Computed values

compound; space group; method; volume [Å³ per atom]; experimental value
RbKAg2Te2; C2/m; PBEsol+D3; 30.9; -
W2O3; R-3c; r²SCAN; 10.6; -
CuAu-ordered CuInS2; P-4m2; SevenNet-l3i5+D3(BJ) (machine-learned potential); 20.9; CuInS2 (I-42d): volume = 21.22 Å³/atom (diffraction)
TiTa2V3C3; P3m1; r²SCAN; 12.2; -
Cs5AuSOSe; P4mm; r²SCAN; 44.0; -
NaInRuH6; P312; LDA; 10.8; -
Zn3AsClI2; Pm; r²SCAN; 28.9; -
Hf3PtSe6Te2; P2/m; vdW-DF-C09; 25.1; -